DFT results

## cubic dicalcium germanide (space group Fm-3m, cubic), +1.5% equibiaxial strain in (001)
PET-OMat-S (machine-learned potential) results
cell volume per atom: 32.0 A^3/atom
experiment: unstrained Ca2Ge (P63mc): volume 31.39 Å³/atom (diffraction)

## orthorhombic Y2Ni4Ge2SbAs (space group Amm2, orthorhombic)
LDA results
cell volume per atom: 15.9 A^3/atom

## tetragonal HfTiP (space group P4/nmm, tetragonal)
MACE-MPA-0 (machine-learned potential) results
cell volume per atom: 16.0 A^3/atom

## tetragonal RuAgZn2 (space group P4/mmm, tetragonal)
HSE06 results
electronic density of states near the Fermi level (within about 0.2 eV): 0.254 states/eV per atom
Fermi-surface average of v_F: 6.143 10⁵ m/s
VRH shear modulus G: 72.28 GPa
Young's modulus (Voigt–Reuss–Hill average): 186.8 GPa
c11: 245.0 GPa
c12: 88.24 GPa

## ScFeAu4 (space group P4/mmm)
PBEsol results
calculated bandgap energy: 0.00 eV

## tetragonal CuIn4AlTe8 (space group P-42m, tetragonal)
HSE06 results
calculated direct band gap: 1.179 eV

## monoclinic V4C3 (space group C2/m, monoclinic)
vdW-DF3-opt1 results
E_f: -0.56 eV/atom

## orthorhombic Y2Au2Al (space group Cmmm, orthorhombic)
HSE06 results
wavenumber of the lowest-lying optical phonon at the Brillouin zone centre (negative if imaginary): 74.66 1/cm